Computed values

Crystal, Space group, Method, V/N [Å³ per atom], measured
LaBN2, "P-1, no. 2", r2SCAN, 12.8, volume 12.64 Å³/atom (diffraction)